DFT results

At the revPBE+D3 level, GdFeO3 (gadolinium iron oxide) (space group Pnma, No. 62) shows a lattice constant a of 5.645 Å, a lattice constant b of 7.653 Å and a lattice constant c of 5.323 Å. Experiment gives it a = 5.598, b = 7.671, c = 5.352 Å (295 K, powder XRD, on the paper's own axes).
At the r2SCAN+rVV10 level, Se$_{5}$SnSr$_{2}$ (space group P2$_{1}$2$_{1}$2, no. 18) shows a lattice constant a of 12.113 Å, a lattice constant b of 16.569 Å and a lattice constant c of 8.609 Å. In experiments on Se5SnSr2 (P21212), a = 12.028, b = 16.541, c = 8.611 Å (293 K, diffraction, on the paper's own axes).
At the r2SCANh level, B$_{4}$Cr$_{3}$ (space group Immm, no. 71) shows a lattice constant a of 2.920 Å, a lattice constant b of 3.108 Å and a lattice constant c of 12.915 Å. As measured, B4Cr3 (Immm) has a = 2.952, b = 2.986, c = 13.02 Å (diffraction, on the paper's own axes).
According to PBE0, scheelite-type IKO$_{4}$ has a lattice constant a of 5.816 Å and a lattice constant c of 12.671 Å. Experiment gives it a = 5.731, c = 12.605 Å (scheelite, 303 K, X-ray powder diffraction).
At the r2SCAN+U level, green phase BaCuEr$_{2}$O$_{5}$ shows a lattice constant a of 12.066 Å, a lattice constant b of 5.619 Å and a lattice constant c of 7.076 Å. In the lab, BaCuEr2O5 (Pnma) shows a = 12.12, b = 5.613, c = 7.093 Å (diffraction, on the paper's own axes).
According to BLYP, NbSe$_{3}$ (space group P2$_{1}$/m, no. 11) (remark: it relaxed far from the starting structure) has a lattice constant a of 18.787 Å, a lattice constant b of 3.598 Å, a lattice constant c of 20.469 Å and a cell angle β of 130.72 degrees.
At the RPBE level, BaO$_{9}$Ti$_{4}$ (space group Pmmn, no. 59) shows a lattice constant a of 3.834 Å, a lattice constant b of 14.804 Å and a lattice constant c of 6.485 Å. In the lab, it shows a = 3.794, b = 14.527, c = 6.293 Å (on the paper's own axes).
At the rev-vdW-DF2 level, CdCr$_{2}$Se$_{4}$ spinel shows a lattice constant a of 10.787 Å. Experimentally, CdCr2Se4 (Fd-3m) has a = 10.74 Å (cubic spinel, 300 K, X-ray diffraction).
According to vdW-DF3-opt2, Na2In2SiS6 (space group Cc) has a lattice constant a of 12.045 Å, a lattice constant b of 7.753 Å, a lattice constant c of 12.242 Å and a cell angle β of 108.69 degrees.
According to r2SCAN+D4, Ag$_{2}$KS$_{3}$Sb (space group P-1, no. 2) has a lattice constant a of 6.741 Å, a lattice constant b of 9.366 Å, a lattice constant c of 10.872 Å, a cell angle α of 90.67 degrees, a cell angle β of 93.18 degrees and a cell angle γ of 90.65 degrees.
According to optB88-vdW, Cu2CoSnS4 (space group I-42m) has a lattice constant a of 5.418 Å and a lattice constant c of 10.722 Å. Experimentally, it has a = 5.4, c = 10.796 Å (stannite, powder XRD).
According to LDA, rock-salt ThC (space group Fm-3m) has a lattice constant a of 5.265 Å. As measured, ThC (Fm-3m) has a = 5.322 Å (B1).
At the PBE level, orthorhombic B$_{2}$Os shows a lattice constant a of 2.885 Å, a lattice constant b of 4.695 Å and a lattice constant c of 4.090 Å. In the lab, B2Os (Pmmn) shows a = 2.873 Å (powder XRD, on the paper's own axes).
At the rev-vdW-DF2 level, Na2Ti2Sb2O (space group I4/mmm) shows a lattice constant a of 4.118 Å and a lattice constant c of 16.678 Å. Experimentally, it has a = 4.16, c = 16.558 Å (anti-K2NiF4 type, 150 K, powder neutron diffraction).
At the HSEsol level, CrO$_{4}$Y (space group I4$_{1}$/amd, no. 141) shows a lattice constant a of 7.048 Å and a lattice constant c of 6.169 Å. As measured, CrO4Y (I41/amd) has a = 7.112, c = 6.251 Å (diffraction).
According to SCAN, MnGeP2 (space group I-42d) has a lattice constant a of 5.551 Å and a lattice constant c of 10.608 Å.
At the B3LYP level, Al$_{2}$MgO$_{4}$ spinel (space group Fd-3m, no. 227) shows a lattice constant a of 8.119 Å. Measurements on it find a = 8.084 Å (spinel, powder).
According to BEEF-vdW, ZrGeTe4 (space group Cmc21) has a lattice constant a of 4.047 Å, a lattice constant b of 16.965 Å and a lattice constant c of 11.249 Å. In experiments on it, a = 3.986, b = 15.95, c = 11.021 Å (orthorhombic layered, single crystal XRD, on the paper's own axes).
According to r2SCAN0, cubic spinel CdIn$_{2}$O$_{4}$ has a lattice constant a of 9.131 Å. As measured, it has a = 9.167 Å (spinel).
According to r2SCAN0, antifluorite Mg$_{2}$Sn (space group Fm-3m, no. 225) has a lattice constant a of 6.735 Å. As measured, it has a = 6.765 Å (antifluorite, 298 K).
At the PBE level, cubic O$_{8}$W$_{2}$Zr (space group P2$_{1}$3, no. 198) shows a lattice constant a of 9.285 Å. As measured, it has a = 9.155 Å (302 K, diffraction).
According to PBE0, H$_{2}$O$_{2}$Sr (space group Pnma, no. 62) has a lattice constant a of 9.962 Å, a lattice constant b of 3.929 Å and a lattice constant c of 6.049 Å.
According to vdW-DF3-opt2, alpha-quartz-type GaAsO4 (space group P3121) has a lattice constant a of 4.973 Å and a lattice constant c of 11.494 Å. When it is measured, a = 4.997, c = 11.386 Å (experimental value quoted from Cambon et al.).
At the revPBE level, trigonal Se (remark: it relaxed far from the starting structure) shows a lattice constant a of 6.640 Å and a lattice constant c of 4.993 Å. As measured, it has a = 4.35, c = 4.96 Å (hexagonal (gray, γ), 291 K).